Calculated properties

| Formula | Space group | Case | Method | Remark | Result | experiment |
|---|---|---|---|---|---|---|
| SbFeO3 | R3m | +0.75% uniaxial strain along [0001] | r2SCAN | - | calculated energy gap 1.75 eV | - |
| Pt2SiGe | Pmc21 | - | PET-OMAD-S (machine-learned potential) | - | volume per atom 15.5 Å3/atom | - |
| WTiCV | R3m | - | PBE | - | heat of formation -0.21 eV per atom | - |
| O6 Sn1 Sr2 Ti1 | I4/m | uniaxial [001] strain of +1.5% | LDA | doubtful | reciprocal of the direction-averaged inverse hole effective mass 1.892 m_e | - |
| Ag2 Ca1 Ge1 O4 | I-42m | +2.4% uniaxial deformation along [100], cell otherwise fixed | PBEsol | doubtful | reciprocal of the direction-averaged inverse hole effective mass 2.318 m_e | - |
| O12 Sr4 Ti3 Zr1 | Pmmm | at 4 gigapascals | PBE | - | CBM effective mass 0.59 m_e | - |
| InGaPAs | R3m | +1.5% biaxial strain in the (0001) plane, other dimensions held | PBE | - | average nearest-neighbor distance 2.481 Å; shortest P nearest-neighbour distance 2.394 Å; maximum distance from P to its first-shell neighbors 2.582 Å | - |
| InF3 (indium trifluoride) | Pm-3m | - | PBE | doubtful | lowest Γ-point phonon frequency excluding acoustic modes (imaginary reported as negative) 82.32 cm^-1 | - |
| CsCl-type AgCd | - | - | LDA | - | density of states within about 0.2 eV of the Fermi energy 0.246 states/eV per atom; ⟨vF⟩ 15.70 10⁵ m/s | - |
| C3 Si2 | R3m | - | PBE | doubtful: it includes the strain energy of another functional's geometry | heat of formation 0.20 eV per atom | - |
| GeSiO4 | P-421m | +2.4% biaxial strain in the (001) plane | rigid-ion Morse (force field) | - | energy difference ΔE with respect to the unstrained lattice 13.07 meV per atom; mean in-plane stress (negative in compression) 9.167 GPa | - |
| alpha-titanium | - | - | LDA | without LO-TO splitting | maximum zone-center phonon frequency (no LO-TO splitting) 210 cm^-1 | - |
| ordered Sn0.5Ge0.5Se2 | P2_1/c | +1.6% uniaxial deformation along [010], cell otherwise fixed | PBEsol | - | calculated energy gap 0.00 eV | - |
| Al7 Fe2 Sr3 | R-3m | - | PBE | - | calculated lowest unoccupied minus highest occupied band energy on the Brillouin-zone sampling grid (can exceed the band gap, 0 if smaller than 0.1 eV) 0.00 eV | - |
| Ca1 Co1 O6 Si2 | C2/c | spin-restricted | r2SCAN | - | volume per atom 10.8 Å3/atom | Ca1 Co1 O6 Si2 (C2/c): volume 11.09 Å³/atom (diffraction) |
| Cs2TiF6 (cesium hexafluorotitanate(IV)) | P-3m1 | uniaxial [1-100] strain of +1.2% | LDA | - | calculated energy gap 5.10 eV | - |
| C1 Cr1 N1 Ti1 | Cm | - | LAK | - | volume per atom 9.7 Å3/atom | - |
| titanium(IV) oxide-B | - | - | GFN1-xTB (tight binding) | doubtful | CBM effective mass 2.45 m_e | TiO2 (anatase, I41/amd): electron mass 1 m_e (approximate) |
| Al1 Ga4 P1 Sb4 | Cm | - | PET-MAD-S 1.6 (machine-learned potential) | - | heat of formation -0.26 eV per atom | - |
| Li2O (dilithium oxide) | Fm-3m | - | PBE | - | CBM effective mass 0.52 m_e | - |
| Be1 Si1 Zr1 | P6_3/mmc | - | HSE06 | - | calculated energy gap 0.00 eV | - |
| ordered Si0.5Ge0.5 | Imm2 | - | PBEsol | - | volume per atom 21.4 Å3/atom | - |
| Sb2 Se1 Te2 | - | ultrathin sheet, biaxial in-plane strain ε = +2.4% | r2SCAN | - | electron affinity χ 4.69 eV | - |
| Ga6 S3 Se2 Te1 | - | ultrathin sheet, +0.8% uniaxial strain along the shortest lattice vector | PET-OMat-S (machine-learned potential) | - | energy difference ΔE with respect to the unstrained lattice 0.420 meV per atom; uniaxial stress (tension positive) 0.509 N/m | - |
| ordered MoSe0.5Te1.5 | P3m1 | uniaxial [11-20] strain of +2% | r2SCAN+rVV10 | - | calculated energy gap 0.54 eV | - |
| SnSi2CGe2 | Imm2 | - | PBEsol | - | unit cell dimension a 3.614 Å; unit cell dimension b 3.837 Å; lattice constant c 16.45 Å; ρ 4.835 g/cm³; average nearest-neighbor distance 2.226 Å; shortest C nearest-neighbour distance 2.030 Å | - |
| Si3 Sr5 | I4/mcm | under biaxial strain of +1.5% in the (001) plane, other dimensions fixed | PBEsol | - | calculated energy gap 0.00 eV | - |
| Co1 Ni1 Ru1 Si6 | Imm2 | at 16 gigapascals | MS2 | - | density of states within about 0.2 eV of the Fermi energy 0.289 states/eV per atom | - |
| Al1 N3 Sc2 | P-3m1 | uniaxial [1-100] strain of +2% | HSE06 | - | calculated energy gap 1.41 eV | - |
| Ga1 Gd1 O1 Se2 | Pca2_1 | - | PBE+U | - | heat of formation -2.08 eV per atom | - |
| ordered InP0.4As0.6 | Imm2 | under biaxial strain of +0.75% in the (010) plane | PBEsol | - | energy difference ΔE with respect to the unstrained lattice 0.858 meV per atom; mean in-plane stress (negative in compression) 0.849 GPa | - |
| Ge4 Ti1 V1 | F222 | uniaxial [010] strain of +3% | LDA | - | calculated energy gap 0.00 eV | - |